Computed values

- monoclinic Cs₂Mg₂SnTe₄ (space group C2/m, monoclinic): PBEsol+U theoretical bandgap energy 1.25 eV
- tetragonal PtSeO₄ (space group I4̄, tetragonal): M06-SX theoretical bandgap energy 3.47 eV
- cubic antiperovskite Mg₃NSb: HSE06 theoretical bandgap energy 1.40 eV; vs measured: Mg3NSb (Pm-3m): smallest direct gap = 1.3 eV (film, 295 K, optical absorption onset)
- 4H-silicon carbide, +4.5% shear strain between [0001] and [1-100]: RS-DDH theoretical bandgap energy 2.99 eV; vs measured: unstrained SiC (4H, P63mc): band gap = 3.25 eV (indirect)
- AuSnSb (space group Pmn21), on the lattice of NiSnSb: HSE06 theoretical bandgap energy 0.00 eV
- tetragonal TaNbPdNi (space group P4mm, tetragonal): OFR2 theoretical bandgap energy 0.00 eV
- NaCaAs (space group F-43m), on the lattice of NaCaP: r2SCAN theoretical bandgap energy 2.13 eV
- tetragonal Ge₁₃C (space group I4̄m2, tetragonal), +2% biaxial strain in the (001) plane: AM05 theoretical bandgap energy 0.00 eV
- TiCu2Pd (space group P4/mmm): HISS theoretical bandgap energy 0.00 eV
- rhombohedral Y₂Co₃Al (space group R3̄m, rhombohedral): PBEsol+DMFT theoretical bandgap energy 0.00 eV
- orthorhombic CsAuHgTe₂ (space group Cmme, orthorhombic): HSE06 theoretical bandgap energy 1.48 eV
- orthorhombic RbNaLiH₃ (space group Imm2, orthorhombic): DD-RSH-CAM+SOC theoretical bandgap energy 5.21 eV
- Cd3HgS3Te (space group R3m): GW (G₀W₀@r2SCAN) theoretical bandgap energy 1.17 eV
- rhombohedral K₃TaSeTe₃ (space group R3m, rhombohedral): HSE06 theoretical bandgap energy 2.02 eV
- tetragonal Mg₂SiTe₄ (space group I4̄2m, tetragonal): HSEsol+SOC theoretical bandgap energy 2.14 eV
- tetragonal Ti₂AgH₂ (space group I4/mmm, tetragonal), on the lattice of Ti2FeH2: LDA theoretical bandgap energy 0.00 eV